First-principles data

alpha-PbF2 in Pnma, No. 62 by PET-MAD-S 1.6 (machine-learned potential) => volume 16 Å³/atom; vs experimental value: volume 16.01 Å³/atom (diffraction)